{"formula": "rhombohedral Sn3Te4", "sg": "R-3m", "xc": "HSE06 hybrid DFT", "remark": "doubtful: it includes the strain energy of another functional's geometry", "ΔEf [eV/atom]": -0.21}
{"formula": "monoclinic NaAg3Cl2I2", "sg": "C2", "xc": "SG4", "remark": "doubtful: it includes the strain energy of another functional's geometry", "ΔEf [eV/atom]": -0.59}
{"formula": "Ba4PO", "sg": "P2/m", "xc": "MACE-MPA-0 (machine-learned potential)", "ΔEf [eV/atom]": -1.18}
{"formula": "hexagonal BaMgOS", "sg": "P63mc", "xc": "r2SCAN meta-GGA", "ΔEf [eV/atom]": -2.42}
{"formula": "trigonal Pb3Ge2Si", "sg": "P3m1", "xc": "DFT-LDA", "ΔEf [eV/atom]": 0.27}
{"formula": "tetragonal Ta5Rh2", "sg": "I4/mmm", "xc": "r2SCAN+rVV10", "ΔEf [eV/atom]": -0.26}
{"formula": "Ba3Si5", "sg": "P-62m", "xc": "HSE06 hybrid DFT", "ΔEf [eV/atom]": -0.40}
{"formula": "monoclinic YAlHfN2", "sg": "C2/m", "xc": "BEEF-vdW", "ΔEf [eV/atom]": -1.16}
{"formula": "tetragonal ScHfAg4", "sg": "P4/mmm", "xc": "r2SCAN meta-GGA", "ΔEf [eV/atom]": -0.15}
{"formula": "rhombohedral Ba2GeI6", "sg": "R-3m", "xc": "r2SCAN+rVV10", "remark": "doubtful: it includes the strain energy of another functional's geometry", "ΔEf [eV/atom]": -1.63}
{"formula": "rhombohedral YAuSe2", "sg": "R-3m", "xc": "DFT-LDA", "ΔEf [eV/atom]": -0.94}
{"formula": "orthorhombic PbHgS2", "sg": "Pmc21", "xc": "DFT-LDA", "remark": "doubtful: it includes the strain energy of another functional's geometry", "ΔEf [eV/atom]": -0.29}
{"formula": "orthorhombic In4AlAs2Bi3", "sg": "Imm2", "xc": "PET-OMAD-S (machine-learned potential)", "ΔEf [eV/atom]": -0.02}
{"formula": "tetragonal BaPtSn2Si", "sg": "I4mm", "xc": "r2SCAN+SOC", "ΔEf [eV/atom]": -0.67}
{"formula": "orthorhombic HfNb2WN4", "sg": "Pmm2", "xc": "r2SCAN+rVV10", "remark": "doubtful: it includes the strain energy of another functional's geometry", "ΔEf [eV/atom]": -1.22}
{"formula": "hexagonal La2Pd2SiAs", "sg": "P-6m2", "xc": "LAK", "remark": "doubtful: it includes the strain energy of another functional's geometry", "ΔEf [eV/atom]": -1.10}
{"formula": "NiNb", "sg": "P21/m", "xc": "BEEF-vdW", "ΔEf [eV/atom]": -0.16, "measured": "Nb6.5Ni6.5 (alloy, R-3m): formation enthalpy -293.8 kJ/mol (calorimetry)"}
{"formula": "monoclinic NiTa2S2O4", "sg": "Cm", "xc": "r2SCAN+rVV10", "remark": "doubtful: it includes the strain energy of another functional's geometry", "ΔEf [eV/atom]": -1.99}
{"formula": "rhombohedral KNbO3", "sg": "R3m", "xc": "r2SCAN meta-GGA", "ΔEf [eV/atom]": -2.78, "measured": "KNbO3 (orthorhombic perovskite, Amm2): formation enthalpy -1336 kJ/mol (powder, 298 K, oxide melt solution calorimetry with thermochemical cycle)"}
{"formula": "orthorhombic Al3PAsSb", "sg": "C222", "xc": "DFT (PBEsol)", "ΔEf [eV/atom]": -0.33}
{"formula": "V4TiC4", "sg": "I4/m", "xc": "PET-OMAD-S (machine-learned potential)", "ΔEf [eV/atom]": -0.69}
{"formula": "hexagonal MoTaC2", "sg": "P63/mmc", "xc": "SCAN", "remark": "doubtful: it includes the strain energy of another functional's geometry", "ΔEf [eV/atom]": -0.17}
{"formula": "NaIn2BiI6", "sg": "R3", "xc": "TPSS", "remark": "doubtful: it includes the strain energy of another functional's geometry", "ΔEf [eV/atom]": -0.69}
{"formula": "NbPdAl", "sg": "I4mm", "xc": "SevenNet-l3i5 (machine-learned potential)", "ΔEf [eV/atom]": -0.50}
{"formula": "tetragonal CaRhNiGe2", "sg": "I-4m2", "xc": "SevenNet-l3i5 (machine-learned potential)", "ΔEf [eV/atom]": -0.68}
{"formula": "CaAuSb", "sg": "P63mc", "xc": "PET-OMat-S (machine-learned potential)", "ΔEf [eV/atom]": -0.82}
{"formula": "HfTiMoCo", "sg": "P4mm", "xc": "DFT-LDA", "ΔEf [eV/atom]": -0.26}
{"formula": "tetragonal SrAl2S4", "sg": "I422", "xc": "AM05", "remark": "doubtful: it includes the strain energy of another functional's geometry", "ΔEf [eV/atom]": -1.37}
{"formula": "orthorhombic Ba6NaCd2In3", "sg": "Immm", "xc": "PET-MAD-S 1.6 (machine-learned potential)", "ΔEf [eV/atom]": -0.44}
{"formula": "tetragonal CsK2Br3", "sg": "I4/mmm", "xc": "SevenNet-l3i5 (machine-learned potential)", "ΔEf [eV/atom]": -1.84}
{"formula": "tetragonal RuNiCu4", "sg": "P4/mmm", "xc": "SevenNet-l3i5 (machine-learned potential)", "ΔEf [eV/atom]": 0.11}
{"formula": "cubic CsK2As", "sg": "Fm-3m", "xc": "DFT-LDA", "ΔEf [eV/atom]": -0.38}